{"formula": "AsTeI", "sg": "P21/m, no. 11", "xc": "DFT-HSE06", "calculated least direct gap [eV]": 1.34}
{"formula": "scandium gallium aluminum oxide (ScGa2AlO6)", "sg": "R3, no. 146", "xc": "DFT-r2SCAN", "volume [Å³ per atom]": 9.8}
{"formula": "yttrium magnesium nickel hydride (Y4MgNi4H)", "sg": "Imm2, no. 44", "case": "spin-restricted", "xc": "DFT-r2SCAN", "density [g/cm³]": 5.46, "cohesive energy [eV/atom]": 4.28, "states at Fermi level [per eV per atom]": 0.637}
{"formula": "GaSb doped to 10^19.3 cm⁻³ with zinc, grown at 700 °C in 10^−3 bar of hydrogen with the anion chemical potential a fraction 0.6 of the way from the anion-poor to the anion-rich limit, and subsequently annealed at 350 °C", "xc": "VASP (PBEsol with hybrid band edges)", "remark": "in holes, at the solubility limit", "log10 of the doping limit per cm³": 20.36}
{"formula": "GaSb doped to 10^19 cm⁻³ with magnesium, grown at 600 °C in 10^−1 bar of hydrogen with the anion chemical potential a fraction 0.5 of the way from the anion-poor to the anion-rich limit, and subsequently annealed at 450 °C", "xc": "Our DFT code (r2SCAN)", "remark": "an upper limit", "log10 of the compensating charge per cm³": 12}
{"formula": "Mo2O4(P2O7)", "sg": "P21/m", "case": "(001) surface", "xc": "band alignment in G0W0 (on r2SCAN's bands)", "ionisation energy by G0W0 [eV]": 10.21, "electron affinity by G0W0 at the most stable face [eV]": 5.66}
{"formula": "rock-salt titanium monocarbide", "sg": "Fm-3m, no. 225", "xc": "DFT-r2SCAN", "calculated band gap [eV]": 0.00}
{"formula": "MgBe2MoO6", "sg": "R-3", "xc": "r2SCAN+rVV10", "energy of formation [eV per atom]": -2.54}
{"formula": "Pr4O4Se3", "sg": "Amm2, no. 38", "expt.": "volume 20.11 Å³/atom (293 K, diffraction)", "xc": "DFT-r2SCAN", "volume [Å³ per atom]": 20.6}
{"formula": "Rb2PbTe2", "sg": "Pnma", "xc": "r2SCAN+rVV10", "energy of formation [eV per atom]": -0.88}
{"formula": "CsCu4Au4 intermetallic", "sg": "P4/mmm, no. 123", "case": "(001) facet", "xc": "DFT-PBE", "work function [eV]": 1.27}
{"formula": "cubic Laves phase GdNi2", "xc": "DFT-r2SCAN", "volume [Å³ per atom]": 15.2}